First-principles data

* Al3Ga3S6TeSe2 (Cm), +2% biaxial strain in the (001) plane: DFT-LDA harmonic mean of the directional hole effective masses 0.791 m₀
* TaC (P-62m): AM05 electronic density of states near the Fermi level (within about 0.2 eV) 0.571 states/eV per atom
* monoclinic NbTe<sub>2</sub>, biaxially strained by -0.5% in the (100) plane: r²SCAN V/N 27 Å³/atom; vs observed: unstrained NbTe2 (C2/m): volume 26.20 Å³/atom (diffraction)
* In6AlAs7 (R3m): PET-OMAD-S (machine-learned potential) formation energy from the elements -0.2 eV atom⁻¹
* HfSi (P6<sub>3</sub>/mmc): MACE-MPA-0 (machine-learned potential) formation energy from the elements -0.1 eV atom⁻¹; vs observed: HfSi (Pnma): formation enthalpy -142 kJ/mol (298 K)
* SrIr<sub>2</sub>P<sub>2</sub> (I4/mmm), ε_[110] = -3%, uniaxial: r²SCAN ⟨ε<sub>⊥</sub>⟩ 0.809 %
* Hf5Al4 (P63/mcm): r²SCAN V/N 19 Å³/atom
* CoAu<sub>7</sub> (I4/mmm), at the lattice parameters of CoPd<sub>7</sub>: GGA-PBEsol (remark: doubtful) magneto-crystalline anisotropy energy per atom (positive values indicate an easy axis) -0.061 meV per atom
* Ca<sub>2</sub>Sb<sub>2</sub>O<sub>7</sub> (P2<sub>1</sub>): r²SCAN (remark: doubtful) static dielectric constant ε<sub>0</sub> 17
* RbTaF<sub>6</sub> (R-3m): OFR2 (remark: doubtful) harmonic mean of the directional hole effective masses 5.663 m₀
* Au<sub>2</sub>HgSiS<sub>3</sub>Se (Cm): TM (remark: doubtful) electron band mass 0.40 m₀
* ZnSn<sub>2</sub>HgSe<sub>4</sub> (P2/m): PET-OMat-S (machine-learned potential) K<sub>0</sub> 53 GPa
* Cs<sub>2</sub>CdTe<sub>2</sub> (Ibam): SevenNet-0+D3(BJ) (machine-learned potential) G<sub>Hill</sub> 6.02 GPa, Young's modulus E in the Hill approximation 15.67 GPa, ν<sub>VRH</sub> 0.301, longitudinal wave velocity of the polycrystalline aggregate 2.120 km/s, v<sub>t</sub> (polycrystal) 1.131 km/s, Debye temperature from elastic constants 106.0 K
* Ga2B3N5 (Cm), +1.5% biaxial strain in the (010) plane: r²SCAN electron band mass 0.44 m₀
* Fe<sub>2</sub>Sb<sub>3</sub> (R-3c): HSE12 (remark: doubtful) V/N 22 Å³/atom
* SnGeSSe3 (P21/m): HSE06+D3 lattice parameter along the a axis 6.301 Å, lattice parameter b 3.658 Å, c-axis lattice parameter 12.63 Å, crystallographic density D<sub>x</sub> 5.252 g/cc, mean NN distance 2.528 Å, cell angle beta (conventional cell) 90.11 degrees